Crystal & Space group & System & experiment & Theory & Remark & Result \\
\hline
enargite (Cu3AsS4) & - & -1% biaxial strain in the (001) plane & unstrained Cu3AsS4 (Pmn21): volume = 18.27 Å³/atom (diffraction) & GGA-PBE & - & mean atomic volume 19 Å3/atom \\
TiO2 (titanium oxide) & P6_422, #181 & - & TiO2 (orthorhombic): formation enthalpy = -3.15 eV/atom (293 K) & GGA-PBEsol & - & formation enthalpy -3.0 eV/atom \\
Sn2GeC & P-4m2, #115 & - & - & vdW-DF2 & - & calculated bandgap 0.0 eV \\
HgZn3Te4 & Amm2 & -3% uniaxial strain along [010] & - & DFT-LDA & - & mean atomic volume 29 Å3/atom \\
Ge3Si5C5Sn3 & R3m, #160 & - & - & PET-OMat-S (machine-learned potential) & - & elastic stiffness constant C44 60.74 GPa; Hill-averaged Poisson ratio 0.245; calculated Vickers hardness (empirical relation) 9.466 GPa; longitudinal sound velocity vl (polycrystalline) 6.198 km s⁻¹; transverse elastic wave velocity in the polycrystal 3.601 km s⁻¹; elastic Debye temperature θD 466.1 K \\
Au-Ag compound AuAg & Pm-3m, #221 & - & - & LAK & doubtful & mean Fermi velocity ⟨vF⟩ 12.45 10⁵ m/s \\
HfZr3Se8 & P1 & - & - & GGA-PBEsol & - & mean atomic volume 23 Å3/atom \\
alpha-CaF2 & - & - & band gap = 12.1 eV (bulk) & PBE0@PBE & - & calculated bandgap 10.2 eV \\